First-principles data

Compound	Symmetry	Case	observed	Theory	Theoretical VBM–CBM gap [eV]
Cs2AgSbCl6	P4/mmm	at 6 GPa	-	LDA	0.00
WP2 (tungsten diphosphide)	Pa-3, no. 205	-	WP2 (Cmc21): band gap = 0 eV (a metal, no gap)	r²SCAN+rVV10	0.00
RbOH (rubidium hydroxide)	Cmcm, no. 63	-2% biaxial strain in the (001) plane	-	PBE0@PBE	5.46
CrVO3	R3c, no. 161	-	-	LDA	0.00
ScHF2	P4/mmm, no. 123	-	-	LDA	2.74
CdSiO3 (cadmium metasilicate)	C2/m, no. 12	-	CdSiO3 (P21/c): band gap = 5.1 eV (powder, 10 K, synchrotron UV-VUV luminescence excitation edge)	PBEsol	2.03
CdZrO3 (cadmium zirconate)	R3c, no. 161	+1.5% uniaxial strain along [1-100]	-	PBE	2.62
Bi2IrCoO6	P4mm	-	-	revPBE	0.00
SnSi2C3	P3m1, no. 156	-2% biaxial strain in the (0001) plane	-	PBEsol0	1.53
SnGeSi2O8	Cmmm	-0.8% biaxial strain in the (001) plane	-	PBE	2.28
Ti2Sn2S7Se	P3m1, no. 156	-0.8% uniaxial strain along [1-100]	-	PBE+D3(BJ)	0.00
Pb3Sn2S2Se3	R-3m, no. 166	+3% biaxial strain in the (10-10) plane, other dimensions held	-	BLYP	0.29
Ag2ZnSnS4 (silver zinc tin sulfide)	I-42m, no. 121	+1.8% shear strain between [110] and [001]	-	HSE06	1.20
MgTe	P63mc	+1% uniaxial strain along [11-20]	unstrained MgTe (phase not stated): band gap = 3.49 eV	r²SCAN+D3(BJ)	3.16
h-boron nitride	-	+3% uniaxial strain along [1-100], other dimensions held	unstrained BN (hexagonal, P63/mmc): band gap = 6.4 eV (approximate)	HSE06	4.63
ScBSb2	Pmma	-	-	rev-vdW-DF2	0.00
CdSiN2	P3m1, no. 156	-	-	HSEsol	0.42
NbSn4S8Se2	P3m1	-	-	r2SCAN	0.00
SnGeBi4Te8	-	sheet, +1.5% uniaxial strain in its plane, at right angles to a shortest lattice vector	-	rev-vdW-DF2	0.61
γ-titanium aluminide	-	+1.2% biaxial strain in the (100) plane	unstrained TiAl (phase not stated): band gap = 0 eV (metallic, no gap)	PBEsol	0.00
HfPd4Te5Se5	P3m1, no. 156	-	-	rev-vdW-DF2	0.00
SnZnO2	P4mm	-	-	HSE06@PBE	2.21
Sc2InN3	P-3m1, no. 164	-	-	GLLB-SC	1.94
ZrTi3O8	P2, no. 3	-1.6% uniaxial strain along [001]	-	r2SCAN	3.24